First-principles data

Crystal	Symmetry	System	Method	Remark	Result	measured
C14H6N6Se	P-1	-	r2SCAN+D4	-	V/N 10 A^3/atom	-
tetragonal Hf2Cr	P4/nmm	-	r2SCAN+rVV10	-	theoretical density 11.09 g/cc; cohesive energy per atom 5.24 eV per atom; density of states at the Fermi energy 0.838 per eV per atom	-
tetragonal Fe2MoO6	P4_2/mnm	-	r2SCAN+U	-	theoretical density 5.26 g/cc; E_compound − E_competing phases 43 meV atom⁻¹	-
Zr2GeO2	P-3m1	-	r²SCAN	-	calculated energy band gap 0.0 eV	-
tetragonal TaWRe	I4mm	-	r²SCAN	-	K_0 305 GPa	-
monoclinic NdAlBi2	Pm	-	r2SCAN+rVV10	-	theoretical density 8.19 g/cc; E_compound − E_competing phases 43 meV atom⁻¹; density of states at the Fermi energy 0.22 per eV per atom	-
NiGa3O3	P321	-	r²SCAN	-	V/N 11 A^3/atom	-
monoclinic ordered Cd0.5Zn1.5AsI	C2	-	HSE06	-	enthalpy of formation -0.4 eV per atom	-
monoclinic La2VO5	P2_1/c	-	r2SCAN+U	the magnetic order is undecided	maximum magnetic moment on an individual atom 0.68 μ_B; μ_0M_s 0.00 T; magnetic energy difference ΔE = E_other − E_FM (lowest-energy other order) 0.0 meV per magnetic atom	-
monoclinic LaAgSb2O5	Pc	-	r2SCAN+rVV10	-	enthalpy of formation -1.9 eV per atom	-
hexagonal FeTe (iron telluride)	P6_3/mmc	-	r²SCAN	-	theoretical density 7.28 g/cc	FeTe (P4/nmm): density 6.8 g/cm³
monoclinic Al2SiO5	C2	-	r²SCAN	-	calculated smallest direct band-gap energy E_g,dir 5.12 eV	Al2SiO5 (Pnma): band gap 9.1 eV (single crystal, XPS valence edge plus core-level electron energy loss onset)
orthorhombic MgB2C6	F222	-	r²SCAN	-	K_0 154 GPa	-
monoclinic MnRhO2(SeO3)	Pc	-	r2SCAN+U+rVV10	the magnetic order is undecided	maximum magnetic moment on an individual atom 4.18 μ_B; μ_0M_s 0.20 T; spin polarization ratio at the Fermi energy (absolute value) 79 %; magnetic energy difference ΔE = E_other − E_FM (lowest-energy other order) -10 meV per magnetic atom	-
triclinic (NO2)2Zr4(NO3)(PO4)2(OH)F10	P1	-	HSE06	-	calculated smallest direct band-gap energy E_g,dir 4.19 eV; calculated band gap with SOC 4.18 eV	-
Mg3MoO6	R3	(10-17) surface	r²SCAN	-	specific surface energy 1.1 J/m^2	-
Ti3ZnN	Cmcm	(011) surface	r²SCAN	-	specific surface energy 2.1 J/m^2	-
hexagonal CoNi	P-6m2	-	r²SCAN	-	maximum magnetic moment on an individual atom 1.96 μ_B; μ_0M_s 1.40 T; spin polarization ratio at the Fermi energy (absolute value) 71 %; magnetic energy difference ΔE = E_other − E_FM (lowest-energy other order) 18 meV per magnetic atom	Co0.5Ni0.5 (alloy, Fm-3m): saturation moment per atom 1.14 μB; CoNi (alloy, Fm-3m): ordered moment 1.8 μB (for Co, neutron diffuse scattering)
orthorhombic Cr2ZrGeS6	Fdd2	-	r2SCAN+rVV10	-	magnetic moment per atom 0.6 Bohr magnetons per atom	-
Ag2IrWO6	R-3	-	r²SCAN	-	calculated energy band gap 0.0 eV	-
monoclinic Au2RuSe3	Pm	-	r2SCAN+rVV10	-	theoretical density 9.76 g/cc; E_compound − E_competing phases 68 meV atom⁻¹; cohesive energy per atom 3.97 eV per atom; density of states at the Fermi energy 0.13 per eV per atom	-
orthorhombic LaFeSnO5	Pna2_1	-	r2SCAN+U+rVV10	-	magnetic moment per atom 0.0 Bohr magnetons per atom	-
monoclinic Mg3MoN4	P2/c	-	r²SCAN	-	magnetic moment per atom 0.0 Bohr magnetons per atom	-
tetragonal Mn6Ga6AlSi5	P4mm	-	r²SCAN	-	enthalpy of formation -0.1 eV per atom	-